Computed values

GFN1-xTB (tight binding) run on wurtzite InN, under uniaxial strain of -2.4% in the [11-20] direction (remark: without LO-TO splitting) finished: highest Γ-point phonon frequency = 435 cm-1 [experiment: InN (F-43m): highest zone-centre phonon = 457 cm⁻¹ (film, Raman scattering)]